Calculated properties

- trigonal Sn2PtSe6 (tin platinum selenide) in P-3m1, No. 164, +2.4% [11-20] uniaxial strain: PBE+D3(BJ) calculated energy gap 0.00 eV
- trigonal Hf3VS8 (hafnium vanadium sulfide) in P-3m1, No. 164, +1% (0001) biaxial strain: LDA+U magnetic moment 0.10 Bohr magnetons per atom
- monoclinic ordered RbKSe1.5S1.5 in Cm, No. 8: PBE+D3(BJ) electron effective mass m* 0.49 m0
- orthorhombic Re3B (rhenium boride) in Cmcm, No. 63: GGA-PBE average volume per atom 12.5 Å^3/atom [measured: volume 12.21 Å³/atom (diffraction)]
- triclinic GaSiGe2 in P1, No. 1, P1 chemical order, 50% hetero-pairs: MACE-MPA-0 (machine-learned potential) formation energy per atom 0.21 eV per atom
- trigonal Ti3Nb3C4 (titanium niobium carbide) in P-3m1, No. 164: GGA-PBE (remark: doubtful: it includes the strain energy of another functional's geometry) formation energy per atom -0.58 eV per atom
- tetragonal ordered Ca0.5Sr0.5HfO3 in P4/mmm, No. 123: HSE06@PBE calculated energy gap 5.58 eV
- IrRhNiAl3 in P4mm: LDA DOS within ~0.2 eV of EF 0.408 states/eV per atom
- beta-SnS, -0.5% (100) biaxial strain: GGA-PBE average volume per atom 24.7 Å^3/atom [measured: unstrained SnS (Pnma): volume 24.31 Å³/atom (diffraction)]
- AlZr in P-6m2: r²SCAN average volume per atom 20.0 Å^3/atom
- cubic BaPbTi2O6 (barium lead titanium oxide) in Fm-3m, No. 225: LDA lowest optical-branch frequency at the BZ center (negative for an imaginary mode) -125.1 cm⁻¹
- orthorhombic Nb3Mo3PtAl intermetallic in Pmm2, No. 25, -3% [100] uniaxial strain: rSCAN DOS within ~0.2 eV of EF 1.073 states/eV per atom